Q: What does PBE give for CuAlCr₄S₈ (F-43m) (at 6 GPa)?
A: The lattice constant a is 9.773 Å, the ρ_calc is 3.949 g cm⁻³, the average distance from each atom to its closest neighbor is 2.273 Å, the distance from sulfur to the closest atom in its first coordination shell is 2.248 Å, the longest S bond length in the first coordination shell is 2.404 Å and the change in cell volume is -5.581 %.
Measurements on CuAlCr4S8 (F-43m) at ambient pressure find a = 9.941 Å (300 K, synchrotron powder XRD).

Q: What does AM05 give for LiMg7 (P-6m2) (+1% biaxial strain in the (0001) plane)?
A: The V/N is 22.4 Å³/atom.

Q: What does MACE-MPA-0 (machine-learned potential) give for HfSnGe₂O₈ (I-4m2) (remark: without LO-TO splitting)?
A: The highest-frequency Γ mode without LO–TO splitting is 864 cm⁻¹.

Q: What does HSE06@PBE give for AlIn₃N₄ (Cm)?
A: The calculated E_gap is 1.35 eV.

Q: What does PET-OMat-S (machine-learned potential) give for Pb₇S₄Se₃ (R3m) (remark: without LO-TO splitting)?
A: The highest-frequency Γ mode without LO–TO splitting is 218 cm⁻¹.

Q: What does LDA give for zirconium titanate (Cmmm) (-0.8% biaxial strain in the (100) plane)?
A: The strain energy per atom is 2.598 meV atom⁻¹ and the mean in-plane stress σ_∥ (positive = tensile) is -4.710 GPa.

Task: estimate the r²SCAN result for Zn4GeSiO8 (I-4) (remark: doubtful).
Answer: hole effective mass (harmonic mean over directions) 2.969 mₑ

Q: What does WC give for Ba₃O₂Se (P-3m1)?
A: The V/N is 25.0 Å³/atom.

Task: estimate the MACE-MPA-0 (machine-learned potential) result for AuAlTe₂ (P3m1) (-2.4% biaxial strain in the (0001) plane).
Answer: V/N 30.8 Å³/atom

Task: estimate the PBE result for SnGeTe₂ (Cm).
Answer: formation enthalpy -0.22 eV per atom

Q: What does MACE-MPA-0 (machine-learned potential) give for YBiO₄ (I4₁/amd)?
A: The formation enthalpy is -2.00 eV per atom.

Task: estimate the WC result for lanthanum scandate (P3m1).
Answer: formation enthalpy -3.40 eV per atom

Task: estimate the LDA result for GaAlP₂ (P3m1).
Answer: V/N 19.9 Å³/atom

Q: What does CHGNet 0.3.0 (machine-learned potential) give for Pt4GeSi3 (Pm) (remark: doubtful: it relaxed to a cell whose proportions differ from the given one's by over 8%)?
A: The V/N is 16.3 Å³/atom.

Q: What does r2SCAN+rVV10 give for HfSnS₃Se (P3m1)?
A: The calculated E_gap is 0.81 eV.

Q: What does MACE-MPA-0 (machine-learned potential) give for Co₂HfGa₂ (I4/mmm) (remark: without LO-TO splitting)?
A: The highest-frequency Γ mode without LO–TO splitting is 292 cm⁻¹.

Task: estimate the PET-OMat-S (machine-learned potential) result for NiCd₄ (I4/mmm).
Answer: V/N 22.9 Å³/atom

Q: What does PBEsol give for antifluorite Na2Se (Fm-3m)?
A: The electron band mass is 0.23 mₑ.

Q: What does PBEsol give for GaAlN₂ (P3m1) (-1.5% biaxial strain in the (0001) plane)?
A: The calculated E_gap is 2.70 eV.

Q: What does HSE06 give for TiWO₅ (Cc) (+2.4% biaxial strain in the (100) plane)?
A: The calculated direct band gap is 3.566 eV.

Q: What does HSEsol give for lanthanum aluminate (P3m1)?
A: The calculated E_gap is 3.42 eV.
When LaAlO3 (R-3c) is measured, the band gap is 5.6 eV (single crystal, optical measurement).

Task: estimate the PBE result for Hf2Ti3NbN6 (Cm).
Answer: D(E) averaged from about 0.4 eV below to about 0.4 eV above E_F 0.371 states/eV per atom

Task: estimate the PBE result for L12 Pt₃Pb.
Answer: C44 54.37 GPa, orientationally averaged unscreened plasma frequency 2.056 eV, direction-averaged ρλ 36.43 10⁻¹⁶ Ω m², Poisson's ratio (Voigt–Reuss–Hill average) 0.381, v_L (polycrystal) 3.523 km/s and transverse sound velocity v_t of the polycrystalline aggregate 1.544 km/s

Task: estimate the PBEsol result for Au₃Ag₂Cu₂Al₂ (P3m1).
Answer: V/N 15.2 Å³/atom